Simulation summary

crystal & symmetry & case & functional & result & experimental value \\
\hline
diruthenium phosphide (Ru$_2$P) & Fm$\bar{3}$m, #225 & - & DFT (r2SCAN) & lattice constant a 5.512 Å; theoretical density 9.244 g/cm^3; average nearest-neighbor distance 2.387 Å; closest atom–atom distance 2.387 Å & Ru2P (Pnma): density = 9.855 g/cm³ (x-ray) \\
HfTiN (hafnium titanium nitride) & Cmmm, #65 & - & DFT (PBEsol) & lattice constant a 6.956 Å; b 7.474 Å; c 3.119 Å; theoretical density 9.845 g/cm^3; average nearest-neighbor distance 2.119 Å; closest atom–atom distance 2.085 Å & - \\
YPtZn & I4mm & Cu substituting for Zn, 20% Cu & DFT (PBEsol) & lattice constant a 3.536 Å; c 8.861 Å; average of the 14 shortest interatomic distances from the doping site 3.105 Å; relative change in volume per atom -0.784 % & - \\
In$_6$PAs$_5$ & P3m1, #156 & - & DFT (PBEsol) & lattice constant a 4.281 Å; c 20.97 Å & - \\
yttrium niobate (YNbO$_4$) & P2/c, #13 & - & DFT (PBEsol) & lattice constant a 5.090 Å; b 5.395 Å; c 5.281 Å & - \\
Mg-Al compound MgAl & R$\bar{3}$m, #166 & - & DFT (PBE) & lattice constant a 3.054 Å; c 14.51 Å & - \\
SnSi$_2$ (tin silicide) & P3m1, #156 & Co atom occupying a Si lattice site (Co$_{Si}$) (site 6 of 8), 1 out of 32 & DFT (PBEsol) & lattice constant a 4.067 Å; c 20.24 Å; average of the 4 shortest interatomic distances from the doping site 2.222 Å; relative change in volume per atom -1.370 % & - \\
yttrium oxyiodide (YOI) & - & Cl atom occupying an O lattice site (Cl$_{O}$) in a sheet, 1 out of 8 & DFT (PBEsol) & lattice constant a 3.954 Å; z$_{max}$ − z$_{min}$ of the atomic positions 6.030 Å; average of the 4 shortest interatomic distances from the doping site 2.519 Å; change in the in-plane area per atom 3.171 % & - \\
Li2HgI4 & P-42m & - & DFT (PBE) & lattice constant a 6.535 Å; c 6.299 Å & - \\
SnGe$_3$ (tin germanide) & P6$_3$mc, #186 & - & DFT (r2SCAN) & lattice constant a 4.171 Å; c 13.70 Å & - \\
Al$_3$GaAs$_4$ (aluminum gallium arsenide) & P3m1, #156 & - & DFT (PBEsol) & lattice constant a 4.001 Å; c 13.15 Å; theoretical density 4.101 g/cm^3; average nearest-neighbor distance 2.453 Å; average bond length from Ga to its 4 closest atoms 2.456 Å & - \\
TiNb$_2$TaC$_4$ (titanium niobium tantalum carbide) & P2/m, #10 & Hf atom occupying a Ta lattice site (Hf$_{Ta}$), 1 out of 4 & DFT (r2SCAN) & lattice constant a 5.446 Å; b 3.149 Å; c 5.458 Å; average of the 6 shortest interatomic distances from the doping site 2.249 Å; relative change in volume per atom 0.735 % & - \\
zinc silicate-II & - & - & DFT (r2SCAN) & lattice constant a 7.013 Å; c 6.441 Å & a = 7.007, c = 6.464 Å (diffraction structure refinement) \\
PaPt3 & P63/mmc & Zr substituting for Pa, 1 in 6 & DFT (r2SCAN) & lattice constant a 5.706 Å; c 5.024 Å; average of the 12 shortest interatomic distances from the doping site 2.904 Å; relative change in volume per atom -1.542 % & - \\
chromium silicon telluride (CrSiTe$_3$) & R$\bar{3}$, #148 & P atom occupying a Te lattice site (P$_{Te}$), 1 out of 18 & PBE+D3(BJ) & lattice constant a 6.728 Å; c 19.60 Å; average of the 3 shortest interatomic distances from the doping site 2.311 Å; relative change in volume per atom -2.209 % & - \\
Zn$_5$CdSTe$_5$ & P3m1, #156 & Cu atom occupying a Cd lattice site (Cu$_{Cd}$), 1 out of 4 & DFT (r2SCAN) & lattice constant a 4.255 Å; c 21.14 Å; average of the 4 shortest interatomic distances from the doping site 2.559 Å; relative change in volume per atom -1.670 % & - \\
HgZnTe$_2$ (mercury zinc telluride) & P$\bar{4}$m2, #115 & Bi atom occupying a Te lattice site (Bi$_{Te}$), 5% Bi doping & DFT (PBE) & lattice constant a 4.515 Å; c 6.484 Å; average of the 4 shortest interatomic distances from the doping site 2.783 Å; relative change in volume per atom 0.165 % & - \\
GeSi$_3$ & P1, #1 & As atom occupying a Ge lattice site (As$_{Ge}$) (site 1 of 3), 1 out of 6 & DFT (PBEsol) & lattice constant a 3.882 Å; b 6.734 Å; c 10.26 Å; average of the 4 shortest interatomic distances from the doping site 2.440 Å; relative change in volume per atom -0.348 % & - \\
Zr$_2$Te$_2$P & - & isolated sheet & DFT (PBEsol) & lattice constant a 3.775 Å; b 6.534 Å; average nearest-neighbor distance 2.716 Å; z$_{max}$ − z$_{min}$ of the atomic positions 6.642 Å; average bond length from Zr to its 6 closest atoms 2.746 Å & - \\
TiMoN (titanium molybdenum nitride) & I$\bar{4}$m2, #119 & - & DFT (PBE) & lattice constant a 4.246 Å; c 8.029 Å; theoretical density 7.241 g/cm^3; average nearest-neighbor distance 2.083 Å; closest atom–atom distance 2.079 Å & - \\
WMoO$_6$ (tungsten molybdenum oxide) & P4mm, #99 & Cr atom occupying a Mo lattice site (Cr$_{Mo}$), 1 out of 4 & DFT (r2SCAN) & lattice constant a 5.250 Å; c 4.031 Å; average of the 5 shortest interatomic distances from the doping site 1.768 Å; relative change in volume per atom -1.278 % & - \\
TaNbO5 & Cm & - & DFT (PBE) & lattice constant a 13.05 Å; b 3.860 Å; c 3.952 Å; theoretical density 5.904 g/cm^3; average nearest-neighbor distance 1.886 Å; lattice angle β of the conventional cell 90.51 ° & - \\
W-Mo-Al compound WMoAl$_{10}$ & P312, #149 & Zn atom occupying an Al lattice site (Zn$_{Al}$) (site 1 of 5), 10% Zn doping & DFT (PBEsol) & lattice constant a 4.882 Å; c 8.782 Å; average of the 12 shortest interatomic distances from the doping site 2.766 Å; relative change in volume per atom -0.365 % & - \\
GeSiO$_4$ & Cmmm, #65 & - & DFT (PBE) & lattice constant a 6.129 Å; b 6.203 Å; c 2.798 Å & - \\